Computed values

crystal & symmetry & functional & r2SCAN Reuss-averaged bulk modulus at 300 K [GPa] & experiment \\
\hline
LaPd$_3$S$_4$ & Pm$\bar{3}$n & r²SCAN, Reuss's bound at 300 K & 103.6 & - \\
BaTb$_2$NiO$_5$ & Immm & r²SCAN, Reuss's bound at 300 K & 139.9 & - \\
Al$_3$B$_4$N & Cm & r²SCAN, Reuss's bound at 300 K & 171 & - \\
ThPaC2 & R-3m & r²SCAN, Reuss's bound at 300 K & 154.6 & - \\
Ba$_2$H$_3$Br & P$\bar{3}$m1 & r²SCAN, Reuss's bound at 300 K & 28 & - \\
trigonal Al$_2$BiTe$_2$ & P$\bar{3}$m1 & r²SCAN+D4, Reuss's bound at 300 K & 15 & - \\
CuIn$_3$P$_2$S$_2$ & P$\bar{4}$m2 & r²SCAN, Reuss's bound at 300 K & 68 & - \\
KTeOF3 & P42/n & r²SCAN, Reuss's bound at 300 K & 20.6 & - \\
cubic SnNi$_2$Tm & Fm$\bar{3}$m & r²SCAN, Reuss's bound at 300 K & 121.4 & - \\
xenotime-type LuPO$_4$ & - & r²SCAN, Reuss's bound at 300 K & 151.7 & bulk modulus = 169.3 GPa (Hill average of elastic constants measured by Brillouin scattering) \\
Th$_2$Ir$_3$Al$_9$ & Cmcm & r²SCAN, Reuss's bound at 300 K & 141.3 & - \\
LiPd$_2$Ga$_3$ & P$\bar{3}$m1 & r²SCAN, Reuss's bound at 300 K & 101.1 & - \\
ZrGe & Fm-3m & r²SCAN+rVV10, Reuss's bound at 300 K & 115 & - \\
AlTaO$_4$ & C2/m & r²SCAN, Reuss's bound at 300 K & 196 & - \\
La$_3$Te$_4$Br & Pnma & r²SCAN, Reuss's bound at 300 K & 20.4 & - \\
BaAu$_4$Cd$_2$ & I4/mmm & r²SCAN, Reuss's bound at 300 K & 69.4 & - \\